Calculated properties

With HSE06@PBE, we obtain for SnSi5C6 (C2) (pressure: 20 GPa) a theoretical energy gap of 2.3 eV.

Calculations on AlGa2N3 (Fmm2) with HSE06@PBE yield a theoretical energy gap of 2.3 eV. When AlGa2N3 (alloy, P63mc) is measured, the band gap is 4.09 eV (film, photoluminescence peak).

With PBE0, we obtain for MgZnO2 (R3m) (-1.2% isotropic strain within the (0001) plane) a theoretical energy gap of 4.1 eV. Experimentally, MgZnO2 (alloy, P63mc) has a band gap of 4.5 eV (film).

With HSEsol, we obtain for WMo2Si6 (C222) (+0.75% isotropic strain within the (010) plane) a theoretical energy gap of 0.4 eV.

With HSE06@PBE, we obtain for W2Se3Te (P3m1) (uniaxially strained by -1% along [11-20]) a theoretical energy gap of 1.3 eV.

Calculations on Ca5Si3 (I4/mcm) (fixed La5Si3 cell) with r2SCAN yield a theoretical energy gap of 0.0 eV.

Calculations on ZrGeSi2Se8 (I-4) with LDA yield a theoretical energy gap of 0.0 eV.

Calculations on Zn2AsI (R3m) (+2% isotropic strain within the (0001) plane) with HSE06@PBE yield a theoretical energy gap of 1.1 eV.

Calculations on In2B2N3P (Pmm2) (fixed Ga2B2N3P cell) with PBE yield a theoretical energy gap of 0.0 eV.

Calculations on Pb2SnTiO6 (P4/mmm) with PBE0 yield a theoretical energy gap of 3.8 eV.

With HSEsol, we obtain for GaN (P63/mmc) a theoretical energy gap of 2.3 eV. In experiments on GaN (hexagonal), the band gap is 3.4 eV (298 K, direct, approximate).

Calculations on Cd6S5Se (P3m1) (-0.8% biaxial strain in the (10-10) plane) with optB88-vdW yield a theoretical energy gap of 0.6 eV.

Calculations on Al3As2Sb (P3m1) with WC yield a theoretical energy gap of 0.7 eV.

With PBE, we obtain for CsBe2BO3F2 (R32) a theoretical energy gap of 5.9 eV. When it is measured, the optical gap is 8.23 eV (UV absorption edge).

Calculations on SbI3Cl8 (P-1) (uniaxially strained by +0.5% along [100]) with HSE06@PBE yield a theoretical energy gap of 1.8 eV.

With GW (G0W0@PBE), we obtain for GaAs (gallium arsenide) (R-3m) a theoretical energy gap of 0.6 eV. Experiment gives GaAs (phase not stated) a band gap of 1.42 eV (approximate, undoped).

Calculations on Na4SeSO8 (F222) with PBEsol yield a theoretical energy gap of 3.8 eV.

Calculations on an atomically thin sheet of SnGeSe2 with HSE06 yield a theoretical energy gap of 1.3 eV.

With HSE06@PBE, we obtain for an atomically thin sheet of MoTe2 (molybdenum ditelluride) (+3% in-plane uniaxial strain perpendicular to the shortest lattice vector) a theoretical energy gap of 1.6 eV.

With PBEsol, we obtain for Cu (copper) (uniaxially strained by +1% along [111]) a theoretical energy gap of 0.0 eV. Experiment gives unstrained Cu (Fm-3m) a band gap of 0 eV (a metal, no gap).

With revPBE, we obtain for GaAlN2 (P3m1) (ordered P3m1 structure with 17% unlike-atom pairs) a theoretical energy gap of 2.3 eV.

With PBEsol, we obtain for AgAlTi2O6 (P4/mmm) a theoretical energy gap of 0.0 eV.

Calculations on AlInN2 (P4/mmm) with LAK yield a theoretical energy gap of 1.9 eV. Experimentally, Al0.5In0.5N (alloy, wurtzite, P63mc) has an optical gap of 2.56 eV (film, sputtered on sapphire, degenerate n-type 10^20-10^21 cm-3, Burstein-Moss shifted).

With HSE06, we obtain for InBAl2N4 (P-42m) a theoretical energy gap of 3.2 eV.